With r2SCAN, we obtain for Sc5Rh6Cu (Immm) a wavelength of the reflectance dip of 430 nm and a dip reflectivity R_dip of 38 %.

Calculations on Y2Bi2O (C2/m) with r2SCAN+rVV10 yield a Fermi-level DOS projected onto Y 4d orbitals (per eV per Y atom) of 0.22, a Fermi-level DOS projected onto Bi 6s orbitals (per eV per Bi atom) of 0.017, a Fermi-level DOS projected onto Bi 6p orbitals (per eV per Bi atom) of 0.26 and a Fermi-level DOS projected onto O 2p orbitals (per eV per O atom) of 0.016.

With r2SCAN+rVV10 shifted to the HSE06 gap, we obtain for Tl2Nb3Br9 (C2/m) a calculated absorption edge offset above Eg of 0.02 eV, an absorption threshold for vertical transitions at α = 10 μm⁻¹ of 1.49 eV, a direct contribution to the absorption coefficient at 589 nm of 0.00 per μm and a theoretical maximum power conversion efficiency of a 0.5 μm thick solar cell from direct absorption of 21.4 %.

With HSE06, we obtain for Sr2InSbO6 (Fm-3m) a calculated direct gap Eg^dir of 3.20 eV, a calculated band gap including spin-orbit coupling of 3.20 eV and a calculated spin-orbit-corrected direct band-gap energy of 3.20 eV. In experiments on Sr2InSbO6 (P21/c), the optical gap is 4.0 eV (roughly, leaving aside a weak absorption at lower energies, at room temperature, by diffuse reflectance, on a powder). In experiments on Sr2InSbO6 (P21/c), the band gap is 4.2 eV (powder, diffuse reflectance).